Calculated properties

BN (space group F-43m)
functional: GW (G₀W₀@PBEsol)
calculated band gap: 6.05 eV
measured: band gap = 6.36 eV (zincblende, 298 K)

cubic magnesium oxide (space group Fm3̄m, cubic), applied [001]–[110] shear of +3%
functional: HSE06@PBE
calculated band gap: 6.35 eV
measured: unstrained MgO (Fm-3m): band gap = 7.8 eV (direct)

chalcopyrite-type NaPN₂
functional: DFT (r2SCAN)
calculated band gap: 5.25 eV

tetragonal lead titanate (space group P4mm, tetragonal)
functional: GW (G₀W₀@PBE)
calculated band gap: 3.26 eV

rock salt calcium telluride, -3% biaxial strain parallel to (111)
functional: GW (G₀W₀@PBE)
calculated band gap: 2.44 eV
measured: unstrained CaTe (Fm-3m): optical gap = 4.1 eV

rock salt calcium selenide, uniaxially strained by +1.5% along [001]
functional: GW (G₀W₀@PBE)
calculated band gap: 3.61 eV
measured: unstrained CaSe (NaCl type, Fm-3m): band gap = 3.85 eV (single crystal, 2 K, indirect, X conduction band to Γ valence band)

hexagonal yttrium dicarbide (space group P6/mmm, hexagonal), in the YB₂ lattice
functional: DFT (PBE)
calculated band gap: 0.00 eV
measured: unstrained YC2 (I4/mmm): band gap = 0 eV (a metal, no gap)

tetragonal calcium carbide, uniaxially strained by -3% along [110]
functional: GLLB-SC
calculated band gap: 2.91 eV

rock salt strontium selenide (space group Fm3̄m, cubic), uniaxially strained by -2.4% along [110]
functional: PBE0@PBE
calculated band gap: 3.65 eV
measured: unstrained SrSe (NaCl type, Fm-3m): band gap = 3.81 eV (single crystal, 2 K, indirect, X conduction band to Γ valence band)

rock salt lithium chloride, P = 6 GPa
functional: DFT (PBE)
calculated band gap: 6.86 eV
measured: LiCl (Fm-3m) at ambient pressure: band gap = 9.4 eV

marcasite-type ruthenium diarsenide (space group Pnnm, orthorhombic)
functional: DFT (PBEsol)
calculated band gap: 0.44 eV
measured: optical gap = 0.8 eV (300 K, direct, approximate)

cubic Ga₂LiGe (space group Fm3̄m, cubic)
functional: DFT (PBE)
calculated band gap: 0.00 eV

rock-salt BaSe (space group Fm-3m), -3% uniaxial strain along [111]
functional: PBE0
calculated band gap: 3.41 eV
measured: unstrained BaSe (NaCl structure, Fm-3m): band gap = 3.42 eV (2 K, indirect, X-Gamma)

trigonal Al₂ScN₃ (space group P3m1, trigonal), uniaxially strained by +1% along [0001]
functional: GLLB-SC
calculated band gap: 5.35 eV

trigonal GaYN₂ (space group P3m1, trigonal)
functional: GW (G₀W₀@PBE)
calculated band gap: 1.64 eV

GaAl2NP2 (space group P3m1), -0.75% biaxial strain in the (0001) plane
functional: WC
remark: doubtful: the gap is so narrow that the bands may be crossed or inverted
calculated band gap: 0.03 eV

trigonal ZrSiC₂ (space group P3m1, trigonal), -3% biaxial strain parallel to (0001)
functional: DFT (r2SCAN)
calculated band gap: 0.54 eV

hexagonal ordered Zr₀.₅Hf₀.₅C (space group P6̄m2, hexagonal)
functional: DFT (PBEsol)
calculated band gap: 0.00 eV

cubic cesium iodide (space group Fm3̄m, cubic)
functional: hybrid DFT (HSE06)
calculated band gap: 5.02 eV
measured: CsI (Pm-3m): band gap = 6.37 eV

zinc blende Si₀.₅Ge₀.₅ (space group F4̄3m, cubic), P = 1.5 GPa
functional: PBE0
calculated band gap: 1.84 eV
measured: Si0.5Ge0.5 (alloy, amorphous): optical gap = 1.45 eV (film, hydrogenated a-Si,Ge:H, about 50 at.% Ge, glow discharge, Tauc plot)

tetragonal Ga₃Ta (space group I4/mmm, tetragonal)
functional: DFT (LDA)
calculated band gap: 0.00 eV

tetragonal ordered Ga₀.₅Al₀.₅Sb (space group P4̄m2, tetragonal), P = 4 GPa
functional: PBEsol+D3(BJ)
calculated band gap: 0.65 eV

tetragonal AlNiRuMo (space group P4mm, tetragonal)
functional: AM05
calculated band gap: 0.00 eV

Ga2AlN3 (space group I-4m2), +0.5% biaxial strain in the (001) plane
functional: GLLB-SC
calculated band gap: 3.94 eV
measured: Ga2AlN3 (alloy, P63mc): band gap = 4.09 eV (film, photoluminescence peak)

rock-salt LaS (space group Fm-3m), +2% biaxial strain in the (001) plane, other dimensions held
functional: optB88-vdW
calculated band gap: 0.00 eV
measured: unstrained LaS (Fm-3m): band gap = 0 eV (a metal, no gap)

tetragonal Ga₂ScYN₄ (space group P4mm, tetragonal)
functional: GW (G₀W₀@PBE)
calculated band gap: 1.34 eV

zinc blende aluminum arsenide, uniaxially strained by +3% along [001]
functional: PBE0
calculated band gap: 2.68 eV
measured: unstrained AlAs (F-43m): band gap = 2.16 eV (approximate)

zinc blende cadmium selenide
functional: GW (G₀W₀@PBEsol)
calculated band gap: 1.21 eV
measured: band gap = 1.7 eV (sphalerite, 300 K, direct)

tetragonal lithium cyanamide (space group I4/mmm, tetragonal), P = 6 GPa
functional: PW91
calculated band gap: 3.91 eV

tetragonal ordered AlAs₀.₅Sb₀.₅ (space group P4̄m2, tetragonal)
functional: rSCAN
calculated band gap: 1.03 eV

cubic TlLa (space group Pm3̄m, cubic), in the CaTl lattice
functional: vdW-DF
calculated band gap: 0.00 eV

tetragonal Ni₂LaP₂ (space group I4/mmm, tetragonal)
functional: DFT (PBEsol)
calculated band gap: 0.00 eV
measured: band gap = 0 eV (a metal, no gap)